compound & symmetry & case & experiment & functional & remark & result \\
\hline
Bi8In3IrTa4O28 & P1 & - & - & hybrid DFT (HSE06) & - & theoretical Eg (direct) 2.41 eV; theoretical band gap in the presence of spin-orbit coupling 1.85 eV; crystallographic density Dx 8.93 g/cc; energy above the convex hull of competing phases 23 meV atom⁻¹ \\
L12 IrMn3 & #221 & (111) surface plane & - & RPBE & - & DFT (RPBE) adsorption energy for H* -0.49 eV; adsorption energy of OH calculated with the RPBE functional -0.73 eV; RPBE adsorption energy of H relative to that of OH 0.24 eV \\
Ga2S3 & I-42d & - & - & G₀W₀@r2SCAN & - & theoretical direct–fundamental quasiparticle gap difference (G₀W₀, electron–hole interaction neglected) 0.00 eV \\
Ba3CuKTe4 & #160 & - & - & r2SCANh & - & magnetic moment 0.00 μB per atom \\
β-GaS & P63/mmc & - & - & DFT (r2SCAN) & - & magnetic moment 0.00 μB per atom \\
Al2O9Sc4 & #14 & - & - & DFT-PBEsol & - & crystallographic density Dx 3.67 g/cc; energy above the convex hull of competing phases 104 meV atom⁻¹ \\
B2Be8Cl5F17 & #6 & - & - & r2SCAN+rVV10 & - & STH binding energy 0.56 eV; energy of the self-trapped hole level above the valence band maximum 1.92 eV \\
Hf4O16SbZr3 & #1 & (032) surface plane & - & DFT (r2SCAN) & may be polar & surface energy per unit area 1.25 J/m^2 \\
Na7La8NS14 & Cm & - & - & DFT (r2SCAN) & - & crystallographic density Dx 3.82 g/cc; energy above the convex hull of competing phases 19 meV atom⁻¹; atomization energy per atom 4.92 eV per atom \\
Ag3BiNa9Nb3O16 & #160 & (02-21) surface plane & - & DFT (r2SCAN) & may be polar & surface energy per unit area 0.42 J/m^2 \\
CoTe3 & P2/m & - & - & r2SCAN+rVV10 & - & crystallographic density Dx 7.47 g/cc; energy above the convex hull of competing phases 55 meV atom⁻¹; atomization energy per atom 3.21 eV per atom; N(EF) 0.46 per eV per atom \\
CrGa2Pt4 & #62 & (001) surface plane & - & RPBE & - & DFT (RPBE) adsorption energy for H* -0.22 eV; adsorption energy of OH calculated with the RPBE functional 0.44 eV; RPBE adsorption energy of H relative to that of OH -0.66 eV \\
O10ScTaTi2Zn2 & #57 & (102) surface plane & - & DFT (r2SCAN) & - & surface energy per unit area 0.89 J/m^2 \\
BaBi2V4O16 & P-3 & - & - & r2SCAN+rVV10 & - & atomic volume 15.1 A^3/atom \\
NbNiP & #62 & - & - & DFT (r2SCAN) & - & formation energy -0.91 eV per atom \\
Hf2Re & #63 & - & - & DFT (r2SCAN) & - & atomic volume 19.1 A^3/atom \\
Be5Sb2Te4 & #119 & H_i defect & - & the study of a defect (r2SCAN+rVV10, against HSE06's band edges) & - & defect formation energy at mid-gap under the most favorable growth conditions 1.87 eV \\
AuNb3O28Y12 & #3 & - & - & hybrid DFT (HSE06) & - & theoretical energy gap 2.90 eV \\
RbInW2O8 & P2/c & - & - & hybrid DFT (HSE06) & - & theoretical energy gap 4.69 eV \\
Au3CuTi4 & #25 & - & - & DFT (r2SCAN) & - & formation energy -0.38 eV per atom \\
C16MnNb15 & #229 & - & - & DFT (r2SCAN) & - & crystallographic density Dx 7.62 g/cc; energy above the convex hull of competing phases 41 meV atom⁻¹; atomization energy per atom 7.49 eV per atom; N(EF) 0.44 per eV per atom \\
MoZnGa2 & I4/mmm & - & - & DFT (r2SCAN) & - & magnetic moment 0.00 μB per atom \\
Hf3Zr5O15 & P1 & neutral Zr vacancy & - & DFT (r2SCAN) & - & total magnetic moment difference (cell with one vacancy minus perfect cell) 0.00 μ_B \\
K2Mg2(SO4)3 & P213 & - & volume 12.84 Å³/atom (diffraction) & DFT (r2SCAN) & - & atomic volume 12.9 A^3/atom \\
Al2InO6Sc & #33 & - & - & DFT (r2SCAN) & - & shear elastic modulus 78 GPa; E-modulus 203 GPa \\
AsCrO4 & #63 & - & - & DFT (r2SCAN) & - & shear elastic modulus 69 GPa; E-modulus 173 GPa \\
OScTi & #129 & (001) surface plane & - & RPBE & - & DFT (RPBE) adsorption energy for H* -0.02 eV \\
SiTe3Y & #2 & - & - & hybrid DFT (HSE06) & - & theoretical energy gap 1.89 eV \\
AlCMo2 MAX phase & - & - & - & DFT (r2SCAN) & - & magnetic moment 0.00 μB per atom \\
BiSb3Te6 & #160 & - & BiSb3Te6 (alloy, R-3m): band gap 0.17 eV (FTIR absorption edge) & hybrid DFT (HSE06) & - & theoretical Eg (direct) 0.59 eV; theoretical band gap in the presence of spin-orbit coupling 0.08 eV \\
O4PoTe & #19 & - & - & r2SCAN+rVV10 & - & bulk modulus B 54 GPa \\
TiF6 & C2/m & - & - & r2SCAN+rVV10 & - & atomic volume 12.4 A^3/atom \\